First-principles data

Formula; Symmetry; experimental value; Functional; Result
Ti6InBi; Pm-3; -; DFT (PBEsol); magnetic moment 0.0 μB/atom
ordered AlAs0.5P0.5; R3m; -; derived from AMSET without the carriers' screening of phonons (r2SCAN's bands fitted to HSE06's, with spin-orbit coupling), and from the phonons' Boltzmann equation (r2SCAN); peak figure of merit with electrons at 600 K for the lattice scaled from 300 K 0.0485
Cu3PS4; Pmn21; volume = 17.52 Å³/atom (diffraction); HSE06 hybrid DFT; volume 18 Å³/atom
Fe4CoSi; P4/mmm; -; r2SCAN meta-GGA; "density 7.70 g/cm³; energy above competing phases 69 meV/atom; cohesive energy 4.84 eV/atom; states at Fermi level 0.52 per eV per atom"
CaW2B6; Immm; -; r2SCAN meta-GGA; "shear modulus 169 GPa; Young's modulus 411 GPa"
Sc6In2O; P4/mmm; -; r2SCAN meta-GGA; magnetic moment 0.0 μB/atom
LaBiMn4O12; P-31m; -; r2SCAN+U; formation energy -2.0 eV/atom
Cs2NdP5O15; Cc; -; r2SCAN meta-GGA; "density 3.85 g/cm³; energy above competing phases 15 meV/atom"
ZnSiAsP; I212121; -; G₀W₀@r2SCAN (with r2SCAN's spin-orbit coupling added); "calculated least direct gap by G0W0 with spin-orbit coupling 1.96 eV; calculated excess of the least direct gap over the band gap by G0W0 with spin-orbit coupling 0.04 eV"
ordered Mg0.75Hg0.25Te; P-43m; -; Boltzmann equation in r2SCAN; "share of the lattice thermal conductivity that is tunnelling between modes at 300 K by the Boltzmann equation in r2SCAN 3.41 %; ratio of the best direction's lattice thermal conductivity to the worst's at 300 K by the Boltzmann equation in r2SCAN 1.00; lattice thermal conductivity in its worst direction at 300 K by the Boltzmann equation in r2SCAN 2.50 W/(m K); mean width of the phonons, as a share of their frequency, at 300 K by the Boltzmann equation in r2SCAN 1.81 %; mean lattice thermal conductivity in r2SCAN at 300 K 2.5 W/(m K)"
CdInAsS; R3m; -; Boltzmann equation in r2SCAN+rVV10; "share of the lattice thermal conductivity that is tunnelling between modes at 300 K by the Boltzmann equation in r2SCAN 1.00 %; ratio of the best direction's lattice thermal conductivity to the worst's at 300 K by the Boltzmann equation in r2SCAN 1.00; lattice thermal conductivity in its worst direction at 300 K by the Boltzmann equation in r2SCAN 12.68 W/(m K); mean width of the phonons, as a share of their frequency, at 300 K by the Boltzmann equation in r2SCAN 1.10 %; mean lattice thermal conductivity in r2SCAN with dispersion forces at 300 K 12.7 W/(m K)"
Pb2In3Br7; Cmc21; -; r2SCAN meta-GGA; formation energy -0.9 eV/atom